At the SCAN+rVV10 level, Ga₃AlN₃As in P3m1 shows a V/N of 13.6 Å3/atom.
According to LDA, MoAgGa₂ in P4/mmm (remark: doubtful) has an avg. Fermi velocity v_F of 4.383 10⁵ m/s.
According to PBEsol on HSE06 bands + SOC, Ca₂Ge in Fm3̄m (+0.75% biaxial strain in the (001) plane) has a direction-averaged μ_e at room temperature of 124.1 cm² V⁻¹ s⁻¹, an average in-plane electron mobility at room temperature (strain plane) of 121.1 cm² V⁻¹ s⁻¹ and an electron mobility μ_e normal to the strain plane at room temperature of 130.1 cm² V⁻¹ s⁻¹.
According to PBEsol, ZrNi₆Al in P4/mmm (remark: without LO-TO splitting) has an ω_max(Γ) of 337 cm⁻¹.
According to HSE06, Mo₂GaC MAX phase in P6₃/mmc (+2% uniaxial strain along [1-100]) has a lowest zone-center optical phonon frequency (negative if imaginary) of 83.47 cm⁻¹.
According to PBEsol, Ta₃MoAl₂C₂ in P3m1 has an intrinsic resistivity at 300 K of 18.0 micro-ohm cm.
At the PBEsol level, NiTaO4 in F222 (on the lattice of FeTaO4) shows a net spin moment of 0.00 μB per atom.
According to r²SCAN+D4, Ca2AsP3N8 in P1 has a m_e* of 0.95 m₀.
According to HSE06+D3(BJ), La₂YF₃At₆ in Cm has a bulk modulus K of 33 GPa.
According to PET-OMat-S (machine-learned potential), Cd4SeS2Te in Cm has a bulk modulus K of 44 GPa.
According to r2SCAN, In₂SMoO₈ in Cmmm has a m_e* of 0.95 m₀.
According to EAM (force field), Cu₈Al in I4/mmm has a lowest zone-center optical phonon frequency (negative if imaginary) of 108.2 cm⁻¹.
At the MACE-MPA-0 (machine-learned potential) level, Li₄Cu in I4/mmm shows a c44 of 13.23 GPa, a VRH Poisson's ratio of 0.314, a speed of sound (longitudinal, polycrystalline) of 4.040 km s⁻¹, a transverse elastic wave velocity in the polycrystal of 2.103 km s⁻¹ and a Debye temperature (elastic) of 273.5 K.
At the PBEsol level, V5Ru in Cmmm shows a speed of sound (longitudinal, polycrystalline) of 6.449 km s⁻¹, a transverse elastic wave velocity in the polycrystal of 2.970 km s⁻¹ and a Debye temperature (elastic) of 424.8 K.
Measurements on Y2O3 (Ia-3) find a volume of 14.87 Å³/atom (diffraction). According to PBEsol, monoclinic Y₂O₃ has a V/N of 13.5 Å3/atom.
At the LDA (VWN) level, NaAuF₆ in R3̄m (at 1.5 GPa) shows a theoretical minimum direct band gap of 2.257 eV.
At the HSE06 level, Pb3MgSe2Te2 in R3m (on the lattice of Pb3CdSe2Te2) (remark: without LO-TO splitting) shows an ω_max(Γ) of 208 cm⁻¹.
According to r2SCAN, Y₄Au₃Li in P4/mmm has a lowest zone-center optical phonon frequency (negative if imaginary) of 37.45 cm⁻¹.
According to BEEF-vdW, NaLuTe₂ in P3̄m1 (remark: doubtful) has a m_e* of 0.66 m₀.
At the MACE-MPA-0 (machine-learned potential) level, In₂MnMgF₆ in Fm3̄m shows a V/N of 15.2 Å3/atom.
According to Stillinger-Weber (force field), Cd₃ZnSe₄ in R3m (remark: without LO-TO splitting) has an ω_max(Γ) of 311 cm⁻¹.
At the N12 level, Ag₂FeInO₄ in C2/m shows a net spin moment of 0.00 μB per atom.
According to MS0, AgMn₂TlTe₄ in I4̄2m has a V/N of 32.3 Å3/atom.
According to PET-MAD-S 1.6+D3(BJ) (machine-learned potential), Fr₂Li₃I₄Br in C2/m has a V/N of 37.0 Å3/atom.
In experiments on InSe (layered), the smallest direct gap is 1.42 eV (optical). According to B1WC, monoclinic InSe has a theoretical minimum direct band gap of 2.010 eV.
According to rev-vdW-DF2, Rh₃In in Pm3̄m (on the lattice of Pt3In) has a D(E) averaged from about 0.2 eV below to about 0.2 eV above E_F of 1.332 states/eV per atom and an avg. Fermi velocity v_F of 2.662 10⁵ m/s.
At the revTPSS level, ScAu5 in P-62m (remark: doubtful: the average over energy may be far from the value at the Fermi level itself, and can even change the other way) shows a D(E) averaged from about 0.2 eV below to about 0.2 eV above E_F of 0.491 states/eV per atom.
According to HSE06, Pb₄CdSe₅ in I4/m has a theoretical electronic band gap of 1.20 eV.
According to HLE16, KRb2Ag3Sb2 in R-3m has a hole eff. mass (directional harmonic avg.) of 1.135 m₀.
At the B3LYP+SOC level, BeGaAlSe₄ in I4̄ (-0.8% biaxial strain in the (001) plane) shows a V/N of 23.4 Å3/atom.
According to PBEsol, Mn₃Pt₂ in P4/mmm (on the lattice of Mn3Ni2) has a D(E) averaged from about 0.2 eV below to about 0.2 eV above E_F of 1.265 states/eV per atom, a spin polarization P close to the Fermi level of 17.75 % and a maximum local spin moment of 3.096 μ_B.
According to WC, CoIrAg in I4mm has a theoretical electronic band gap of 0.00 eV.